Simulation summary

| formula | space group | case | functional | remark | result | experiment |
|---|---|---|---|---|---|---|
| InNiCuF$_6$ | P4$_2$nm, #102 | - | PBE+U | - | formation energy -2.27 eV/atom | - |
| V$_2$NiNa$_2$O$_7$ | P1, #1 | - | PBE+U | - | calculated gap between filled and empty bands at the mesh's k-points, which can be wider than the band gap (0 if under 0.1 eV) 3.07 eV | - |
| Cu$_3$S$_2$Se | P$\bar{6}$m2, #187 | +2.4% [0001] uniaxial strain, lateral dimensions fixed | GGA-PBEsol | - | density of states within about 0.4 eV of the Fermi level 0.307 states/eV per atom; energy relative to the unstrained cell 3.750 meV/atom | - |
| RuPtNiSi6 | P3m1 | - | PET-OMat-S (machine-learned potential) | - | lowest optical phonon at the zone centre (negative if imaginary) 56.42 cm⁻¹ | - |
| TiHfPb$_2$O$_6$ | Pmm2, #25 | - | PBE+U | - | electron effective mass 0.32 m_e | - |
| cubic lead titanium oxide | - | - | GGA-PBE | - | volume 12.5 Å³/atom | PbTiO3 (P4mm): volume 12.66 Å³/atom (90 K, diffraction) |
| GeSi9 | R3m | - | GGA-PBEsol | - | formation energy 0.00 eV/atom | - |
| ZnHg$_4$Se$_5$ | R3m, #160 | uniaxial strain ε = -1% along [0001] | MACE-MPA-0 (machine-learned potential) | - | energy relative to the unstrained cell 0.556 meV/atom; uniaxial stress, positive in tension -0.599 GPa | - |
| MoZrN$_2$ | P$\bar{6}$m2, #187 | - | GGA-PBE | - | density of states within about 0.2 eV of the Fermi level 0.415 states/eV per atom; mean Fermi velocity 4.403 10⁵ m/s | - |
| SnMnTi$_2$ | Fm$\bar{3}$m, #225 | - | GGA-PBE | doubtful | volume 16.1 Å³/atom | - |
| zinc(II) oxide (ZnO) | - | - | PET-MAD-S 1.6 (machine-learned potential) | without LO-TO splitting | highest zone-center phonon 545 cm-1 | highest zone-centre phonon 551.7 cm⁻¹ (single crystal, 10 K, inelastic neutron scattering) |
| GaInTe$_2$ | I4/mcm, #140 | uniaxial strain ε = +1.6% along [001] | GGA-PBEsol | - | volume 28.7 Å³/atom | - |
| Ti$_3$CaO$_6$ | P4/mmm, #123 | - | vdW-DF-cx | doubtful: it includes the strain energy of another functional's geometry | formation energy -2.97 eV/atom | - |
| K2ScTa2O8 | P4/mmm | - | GGA-PBE | - | density of states within about 0.4 eV of the Fermi level 0.351 states/eV per atom | - |
| molybdenum(IV) sulfide (MoS$_2$) | - | 2D slab, uniaxial Δa/a$_0$ = +1.5%, with a the shortest lattice vector | revPBE | - | energy relative to the unstrained cell 2.290 meV/atom; uniaxial stress, positive in tension 1.697 N/m | - |
| NbTe2 | P63/mmc | - | PBE+D3(BJ) | - | density 7.732 g/cm³; mean distance to the nearest neighbour 2.784 Å; lattice constant a 3.638 Å; lattice constant c 13.04 Å; mean distance from the Te site to its 3 nearest neighbours 2.784 Å | NbTe2 (C2/m): density 7.6 g/cm³ |
| Ge2Sb2Se2Te3 | Cm | +1.5% uniaxial strain along [100] | r²SCAN | - | energy relative to the unstrained cell 0.737 meV/atom; uniaxial stress, positive in tension 0.560 GPa | - |
| Ru$_2$ScKO$_6$ | I$\bar{4}$2m, #121 | - | GGA-PBEsol | - | formation energy -1.65 eV/atom | - |
| κ-W$_4$Hf$_9$S | - | (0001)-plane biaxial strain: +2%, cell clamped out of plane | GGA-PBEsol | - | density of states within about 0.4 eV of the Fermi level 0.831 states/eV per atom; mean in-plane stress, positive in tension 5.874 GPa | - |
| WSbBr | P$\bar{6}$m2, #187 | - | rev-vdW-DF2 | - | volume 22.2 Å³/atom | - |
| Hg$_3$PbSe$_2$Te$_2$ | Cm, #8 | - | HSE06@PBE | - | calculated band gap 0.79 eV | - |
| ZnCd$_3$Se$_4$ | P3m1, #156 | uniaxial strain ε = +4.5% along [11$\bar{2}$0] | Stillinger-Weber (force field) | - | energy relative to the unstrained cell 13.43 meV/atom; uniaxial stress, positive in tension 3.592 GPa | - |
| tetragonal potassium hexachlorostannate(IV) | P4/mnc, #128 | - | GGA-PBE | - | energy relative to the Fm-3m structure -6.52 meV/atom | - |
| Hf4ZrN5 | Immm | - | r²SCAN | - | density of states within about 0.2 eV of the Fermi level 0.279 states/eV per atom | - |